HSE06 run on triclinic AlSrSi5O2N7 in P1, no. 1 finished: calculated band gap = 4.80 eV
r²SCAN run on tetragonal Hf3Ra4O10 in I4/mmm, no. 139 finished: calculated band gap = 4.19 eV
r²SCAN run on orthorhombic SnCu2Se2S in Cmc21, no. 36 finished: calculated band gap = 0.00 eV
an optimally tuned hybrid with spin-orbit coupling run on tetragonal GaInAg2Te4 in I-4, no. 82 finished: calculated band gap = 1.10 eV; vs expt.: AgGa0.5In0.5Te2 (alloy, I-42d): band gap = 1.12 eV (film, 295 K, optical absorption edge)
PBE0 run on scheelite-type BaMoO4 in I41/a finished: calculated band gap = 6.50 eV; vs expt.: optical gap = 4.3 eV (scheelite, powder, solid-state synthesis at 900 C, crystallite size 154 nm, UV-Vis absorption)
r²SCANh run on orthorhombic TaCu2KSe4 in Ama2, no. 40 finished: calculated band gap = 2.52 eV
r²SCAN run on cubic Mn3GeC in Pm-3m, no. 221 finished: calculated band gap = 0.00 eV
r²SCAN run on orthorhombic Au3Hf in Pmmn, no. 59 finished: calculated band gap = 0.00 eV
HSE06 run on monoclinic BiYCaSe4 in P2/m, no. 10 finished: calculated band gap = 1.68 eV
r²SCAN+rVV10 run on ThRhSb in F-43m finished: calculated band gap = 0.90 eV
HSE06 with spin-orbit coupling run on rhombohedral Ag3K2CsAs2 in R-3m, no. 166 finished: calculated band gap = 1.57 eV
HSE06 run on hexagonal TiCs2Ge3O9 in P63/m, no. 176 finished: calculated band gap = 4.95 eV